{"formula": "Hf₂ZrSnO₈ (hafnium zirconium tin oxide)", "sg": "P1", "case": "uniaxial [001] strain of +2.4%, laterally clamped", "xc": "r²SCAN", "energy difference ΔE with respect to the unstrained lattice [meV per atom]": 6.062, "uniaxial normal stress (compression negative) [GPa]": 7.147}
{"formula": "ScIn2GaO6", "sg": "R3", "xc": "WC", "remark": "doubtful", "directionally averaged hole effective mass (harmonic mean) [m₀]": 1.709}
{"formula": "Sn2Si2CGe3", "sg": "Amm2", "case": "+1.5% uniaxial strain along [010]", "xc": "SevenNet-l3i5 (machine-learned potential)", "remark": "doubtful: it relaxed to a cell whose proportions differ from the given one's by over 8%", "average volume per atom [Å³/atom]": 22}
{"formula": "Ta₃NbS₈ (tantalum niobium sulfide)", "case": "2D sheet, isotropic in-plane strain of +2%", "xc": "GGA-PBEsol", "average nearest-neighbor distance [Å]": 2.471, "separation of the outermost nuclei along the surface normal [Å]": 3.094, "minimum first-shell coordination distance d_min of S [Å]": 2.465, "longest S–neighbour distance in the first coordination sphere [Å]": 2.497}
{"formula": "CrZrN2", "sg": "P4/mmm", "xc": "GGA-PBE", "K0 [GPa]": 226}
{"formula": "LiNi₅O₅F", "sg": "P4/mmm", "xc": "PBE+U", "average volume per atom [Å³/atom]": 9}
{"formula": "LuMn₆Ge₆ (lutetium manganese germanide)", "sg": "P6/mmm", "xc": "GGA-PBE", "maximum site-projected spin moment [μ_B]": 2.090, "experimental value": "ordered moment = 2.12 μB (for Mn, 2 K, neutron powder diffraction)"}
{"formula": "CuSbBiS", "sg": "P4/nmm", "case": "at 3 GPa", "xc": "LDA", "electronic DOS in a window of about ±0.2 eV centered on the Fermi energy [states/eV per atom]": 0.426}
{"formula": "Si₂Ge₂C", "sg": "Cm", "xc": "PET-OMAD-S (machine-learned potential)", "remark": "without LO-TO splitting", "ω_max(Γ) [cm⁻¹]": 657}
{"formula": "wurtzite SiGe", "xc": "Tersoff (force field)", "average volume per atom [Å³/atom]": 21}
{"formula": "alpha-GaN", "xc": "r²SCAN", "ΔHf [eV atom⁻¹]": -0.7, "experimental value": "formation enthalpy = -160 kJ/mol (298 K, thermochemical tables)"}
{"formula": "Ge₂SnSe₂Te", "sg": "I4/mmm", "xc": "PET-OMat-S (machine-learned potential)", "ΔHf [eV atom⁻¹]": -0.2}